| Formula | Space group | System | Method | Remark | Result | observed |
|---|---|---|---|---|---|---|
| K₅NbO₅ | C2/c, monoclinic | - | HSE06 | - | calculated VBM–CBM gap 4.19 eV | - |
| Rb₂PdTe₂ | Immm, orthorhombic | - | a fit to the RPA's screening (on r2SCAN's bands) | - | inverse screening length μ 1.13 Å⁻¹ | - |
| AcBiSc14Te14 | Cmcm | - | r2SCAN+rVV10 | - | V/N 26.5 Å3/atom | - |
| zircon scandium vanadate | - | - | r2SCAN | - | self-trapping energy E_ST of a hole 0.23 eV; single-particle level of the hole polaron measured from the VBM 0.86 eV | - |
| PaCo | Cmcm, orthorhombic | - | r2SCAN | - | enthalpy of formation -0.20 eV atom⁻¹ | - |
| LiAl₇V₅S₁₆ | P1, triclinic | - | r2SCAN+rVV10 | - | density 3.05 g/cm^3; decomposition energy ΔE_d (compound minus competing phases) 49 meV/atom; atomization energy per atom 4.78 eV atom⁻¹ | - |
| NbRuAs | Pnma, orthorhombic | - | r2SCAN | - | bulk modulus B 237 GPa | - |
| ordered In₀.₅Al₀.₅F₂ | C2/c, monoclinic | (100)-oriented surface | r2SCAN | - | γ_surf 0.12 J/m^2 | - |
| Ga₂GeSe₂ | P3m1, trigonal | - | r2SCAN+rVV10 | - | G 22 GPa; Young's modulus (Y) 54 GPa | - |
| LuAP (LuAlO₃) | P6₃/mmc, hexagonal | - | r2SCAN | - | V/N 11.3 Å3/atom | - |
| LiCaBiMoO6 | Pna21 | (100) surface | r2SCAN | - | γ_surf 0.43 J/m^2 | - |
| Ac₂CuO₄ | P4/nmm, tetragonal | - | r2SCAN | - | V/N 15.2 Å3/atom | - |
| Lu₂Hf₃ZrC₃N₃ | Pmma, orthorhombic | - | r2SCAN | - | G 184 GPa; Young's modulus (Y) 434 GPa | - |
| MgZnF4 | Cmcm | (111) surface | r2SCAN | - | γ_surf 0.44 J/m^2 | - |
| Li2Pt8Cu5 | P2/m | - | r2SCAN | - | calculated VBM–CBM gap 0.00 eV | - |
| SrAg2Sn2Cl8 | Pnn2 | - | r2SCAN+rVV10, without spin-orbit coupling, at 300 K | - | m*_DOS,e 2.26 m_0; hole density-of-states effective mass 7.16 m_0 | - |
| Mg₆Cd₂InSe₉ | P1, triclinic | - | HSEsol | - | enthalpy of formation -1.12 eV atom⁻¹ | - |
| Hg4BeSe5 | I-4 | - | HSEsol | - | net magnetic moment μ 0.00 μ_B/atom | - |
| PtCuAl₄ | P4/mmm, tetragonal | - | r2SCAN | - | enthalpy of formation -0.59 eV atom⁻¹ | - |
| Sr₂₄HfOsW₆N₃₂ | P1, triclinic | - | r2SCANh | - | V/N 18.8 Å3/atom | - |
| Cu₂SiS₃ | C2, monoclinic | - | HSE06 | - | calculated VBM–CBM gap 1.54 eV | Cu2SiS3 (Cc): band gap 2.56 eV (powder) |
| Ca3N2 | Pbcn | - | r2SCAN | - | calculated VBM–CBM gap 1.82 eV | Ca3N2 (α, anti-bixbyite, Ia-3): band gap 1.55 eV |
| Y₁₂ScMg₄₅ | R3̄m, rhombohedral | - | r2SCAN | - | net magnetic moment μ 0.00 μ_B/atom | - |
| monoclinic Cu₆Sn₅ | - | - | r2SCAN+rVV10 | - | calculated VBM–CBM gap 0.00 eV | band gap 0 eV (metallic, no gap) |
| β-As2Te3 | R-3m | - | rev-vdW-DF2 | - | vacuum potential step across an isolated monolayer 0.00 eV | - |
| La4PtGa3 | Pmm2 | - | r2SCAN+rVV10 | - | net magnetic moment μ 0.00 μ_B/atom | - |
| KZr₄Cu₂Si₄P₂Se₂F | P4̄m2, tetragonal | - | r2SCAN+rVV10 | - | V/N 17.8 Å3/atom | - |
| Zr₂N₂Se | I4/mmm, tetragonal | - | HSE06 | - | calculated VBM–CBM gap 1.43 eV | - |
| Sr20Ag33 | Immm | - | r2SCAN+rVV10 | - | equilibrium morphology flatness 1.29; surface energy weighted by Wulff facet area fractions 0.66 J/m^2; formation energy at a particle size of 5 nm -0.075 eV atom⁻¹ | - |
| Al₃SbAs₂ | Imm2, orthorhombic | (010)-oriented surface | r2SCAN+rVV10 | - | ionization energy 5.44 eV | - |
| Hf6IrGa2 | P-62m | - | RPBE | −2.66 eV on another face | energy of adsorption of CO (GGA-RPBE) -3.05 eV | - |
| HfPt₅Ga | P4/mmm, tetragonal | - | r2SCAN | - | mean E_vac for a set of vacancies 1.73 eV | - |